Calculated properties

compound, symmetry, system, functional, remark, ω_max(Γ) [cm⁻¹], experimental value
In2SnF4, "I4/mmm, no. 139", on the lattice of In2PbF4, DFT-LDA, without LO-TO splitting, 334, -
rutile SnO2, P42/mnm, +2.4% shear strain between [001] and [110], PET-MAD-S 1.6+D3(BJ) (machine-learned potential), without LO-TO splitting, 768, "unstrained SnO2 (rutile, P42/mnm): highest zone-centre phonon = 779.5 cm⁻¹ (powder, 80 K, Raman spectroscopy)"
Ag3PdNi, "P2/m, no. 10", at 16 GPa, DFT (PBEsol), without LO-TO splitting, 286, -
Al5AsSb4, "R3m, no. 160", -, r2SCAN meta-GGA, without LO-TO splitting, 359, -
Sr2NbO4, I4/mmm, +2% uniaxial strain along [110], vdW-DF-cx, without LO-TO splitting, 633, -
WTiRu6, P-6m2, -, DFT (PBEsol), without LO-TO splitting, 237, -
InAl2BAs4, "Amm2, no. 38", -, DFT (PBEsol), without LO-TO splitting, 525, -
Cd4MgS4Se, R3m, -, HSE06 hybrid DFT, without LO-TO splitting, 367, -
BaSrAl4S4Se4, C222, at 4 GPa, HSE06 hybrid DFT, without LO-TO splitting, 508, -
InGaBi2, "Pmm2, no. 25", -, DFT (PBEsol), without LO-TO splitting, 126, -
FeSi2, "P4/mmm, no. 123", "+2% uniaxial strain along [001], other dimensions held", HSE06 hybrid DFT, without LO-TO splitting, 541, -
Cs2LiInF6, "P-3m1, no. 164", -, DFT (PBEsol), without LO-TO splitting, 504, -
InGa3AlAs2Sb3, "Cm, no. 8", at 6 GPa, DFT (PBEsol), without LO-TO splitting, 364, -
θ-TaN, "P-6m2, no. 187", "+1.5% biaxial strain in the (10-10) plane, other dimensions held", DFT (PBEsol), without LO-TO splitting, 512, -
SnO, Pmn21, -2% biaxial strain in the (001) plane, DFT-LDA, doubtful: it relaxed to a cell whose proportions differ from the given one's by over 8%; without LO-TO splitting, 492, -
KNa3Te2, "P-4m2, no. 115", -, DFT (PBEsol), without LO-TO splitting, 183, -